Compound & Symmetry & Case & observed & Method & Remark & Average volume per atom [Å^3/atom] \\
\hline
AgRh$_{2}$Ca$_{2}$ & Immm & - & - & HSE06 & - & 21.2 \\
CoNaF$_{6}$ & R$\bar{3}$ & - & - & PBEsol & doubtful: two programs disagree under PBEsol & 13.4 \\
ZrPt2S2Te4 & P3m1 & at 0.5 GPa & - & optPBE-vdW & - & 25.0 \\
LuNi2Si2 & I4/mmm & -2% uniaxial strain along [100] & - & PBEsol & - & 14.0 \\
CaS3 & Aea2 & - & - & BEEF-vdW & - & 23.2 \\
1T-HfS2 & P-3m1 & - & - & LDA & - & 20.7 \\
Ru & R$\bar{3}$m & - & Ru (P63/mmc): volume = 13.57 Å³/atom (diffraction) & LDA & - & 13.2 \\
CaSb2S3O & Cm & - & - & PBEsol & - & 24.0 \\
ZnAg$_{2}$Cl$_{4}$ & I$\bar{4}$2m & - & - & HISS+SOC & - & 29.1 \\
Be$_{2}$Cd$_{2}$MgTe$_{5}$ & I$\bar{4}$m2 & - & - & r2SCAN & - & 29.5 \\
ZnCaBa$_{2}$ & Cmm2 & - & - & HISS+SOC & - & 45.4 \\
rock-salt NaCl & Fm-3m & +2.4% biaxial strain in the (110) plane & unstrained NaCl (Fm-3m): volume = 22.43 Å³/atom (diffraction) & WC & - & 22.8 \\
InCuSc & F$\bar{4}$3m & - & - & PBEsol & - & 19.8 \\
Ge6SSeTe4 & P3m1 & -2% biaxial strain in the (0001) plane & - & r2SCAN+rVV10 & - & 24.9 \\
Au$_{9}$Pt$_{2}$Ni & C2/m & - & - & r2SCAN & - & 16.6 \\
AlGaInSb$_{2}$As & Cc & - & - & r2SCAN & - & 28.6 \\
Sr$_{3}$P$_{2}$ & C2/m & - & - & PBE0 & - & 32.5 \\
LiNbO3-type ZnGeO3 & R3c & - & - & BEEF-vdW & - & 10.0 \\
CuS & P63mc & +2.4% biaxial strain in the (0001) plane & unstrained CuS (P63/mmc): volume = 16.96 Å³/atom (295 K, diffraction) & PET-OMat-S (machine-learned potential) & - & 18.0 \\
Au$_{2}$Mo$_{3}$V$_{3}$ & R32 & - & - & PBEsol & - & 14.8 \\
chalcopyrite Ga$_{0.5}$Al$_{0.5}$P & - & +1.5% (001) biaxial strain & - & MACE-MPA-0 (machine-learned potential) & - & 21.1 \\
HfRh2Zn & Fm-3m & - & - & r2SCAN & - & 15.1 \\
Li$_{5}$NBr$_{2}$ & Immm & - & - & r2SCAN & - & 17.0 \\
ordered AlTe$_{0.25}$S$_{0.75}$ & Cm & - & - & PET-MAD-S 1.6+D3(BJ) (machine-learned potential) & - & 24.3 \\